Experimentally, unstrained PbZrO3 (Amm2) has a volume of 14.36 Å³/atom (diffraction). Within GGA-PBEsol, PbZrO₃ [Amm2, #38] (ε_[001] = +0.75%, uniaxial) is found to have a volume of 14.5 Å³ per atom.